{"formula": "CsCdAs", "sg": "Cmcm", "xc": "r2SCAN+rVV10", "formation energy from the elements [eV per atom]": -0.53}
{"formula": "Li5Fe3O8", "sg": "P1", "xc": "r2SCAN+U", "ρ_calc [g/cm3]": 3.96, "energy relative to competing phases [meV/atom]": 18}
{"formula": "NiPS", "sg": "P4_12_12", "xc": "HSE", "computed electronic band gap [eV]": 1.75}
{"formula": "CuPS3", "sg": "C222_1", "xc": "HSEsol", "net spin moment [Bohr magnetons per atom]": 0.00}
{"formula": "La3FeO5", "sg": "C2/m", "xc": "r2SCAN+U", "atomic volume [Å³ per atom]": 17.5}
{"formula": "VTcCl4F2", "sg": "C2/m", "xc": "r2SCAN+U", "ρ_calc [g/cm3]": 3.24, "energy relative to competing phases [meV/atom]": 51}
{"formula": "Rb2AuBi", "sg": "Cmcm", "xc": "r2SCAN+rVV10", "B_0 [GPa]": 17}
{"formula": "RbMnP", "sg": "P4/nmm", "case": "transition: Néel", "xc": "r2SCAN+rVV10 fit to orders, Monte Carlo", "antiferromagnetic ordering temperature T_N by total-energy mapping [K]": 386}
{"formula": "SbSeI", "sg": "Pnma", "case": "gap: HSE06, wavelength: 589, thickness: 500", "xc": "HSE06, changed by as much as spin-orbit coupling changes PBE's", "computed electronic band gap E_g with SOC included [eV]": 1.57, "lab value": "band gap 1.7 eV (powder, diffuse reflectance)"}
{"formula": "SrHfV2O8", "sg": "C2/m", "xc": "G0W0@r2SCAN", "smallest direct quasiparticle gap from G0W0 on top of r2SCAN [eV]": 5.43, "minimum direct gap minus fundamental gap from G0W0 on top of r2SCAN [eV]": 0.11}
{"formula": "CsSrThF7", "sg": "Imm2", "xc": "HSE", "computed electronic band gap [eV]": 8.27}
{"formula": "SrN", "sg": "C2/m", "xc": "r²SCAN", "ρ_calc [g/cm3]": 3.95, "energy relative to competing phases [meV/atom]": -29, "cohesive energy [eV per atom]": 3.97}
{"formula": "UIr2Be2", "sg": "I4/mmm", "case": "ion: Cu, by: interstitial", "xc": "the learned potential PET-OMat (on structures that it relaxed and DFT didn't)", "ML-potential diffusion barrier for interstitial Cu [eV]": 0.47}
{"formula": "Y2Hf4O11", "sg": "Cm", "xc": "GGA-PBE", "ρ_calc [g/cm3]": 8.21, "cohesive energy [eV per atom]": 7.47}
{"formula": "AgTl3", "sg": "Pm-3m", "xc": "r²SCAN", "ρ_calc [g/cm3]": 11.30, "cohesive energy [eV per atom]": 2.14, "density of states at the Fermi level [per eV per atom]": 0.534}
{"formula": "Mn2Hf3Ta2O13", "sg": "Cm", "xc": "GGA-PBE", "computed minimum direct band gap [eV]": 1.33}
{"formula": "Li2Y3CuGe3", "sg": "Amm2", "xc": "GGA-PBEsol", "ρ_calc [g/cm3]": 5.42, "density of states at the Fermi level [per eV per atom]": 0.10}
{"formula": "Na2Li3CuO4", "sg": "C2/m", "xc": "r²SCAN", "net spin moment [Bohr magnetons per atom]": 0.00}
{"formula": "ordered Li3Sb0.5As0.5", "sg": "P-6m2", "xc": "HSE", "atomic volume [Å³ per atom]": 17.7}
{"formula": "Ca2Pd2Cd", "sg": "Immm", "xc": "r²SCAN", "atomic volume [Å³ per atom]": 22.6}
{"formula": "Be2(SO4)F2", "sg": "C2", "xc": "r²SCAN", "formation energy from the elements [eV per atom]": -2.48}
{"formula": "PdCl3", "sg": "R-3c", "xc": "r2SCAN+rVV10", "largest local moment [Bohr magnetons]": 0.75, "J_s [T]": 0.00, "abs((N_↑ − N_↓)/(N_↑ + N_↓)) at E_F [%]": 0.0, "min(E_non-FM) − E_FM [meV per magnetic atom]": -19.5}
{"formula": "Na3AuS2", "sg": "R-3c", "xc": "HSE", "computed electronic band gap [eV]": 3.41}
{"formula": "ordered Sr0.5Ca0.5MnOS", "sg": "P3m1", "xc": "r²SCAN", "largest local moment [Bohr magnetons]": 3.69, "J_s [T]": 0.00, "min(E_non-FM) − E_FM [meV per magnetic atom]": -112}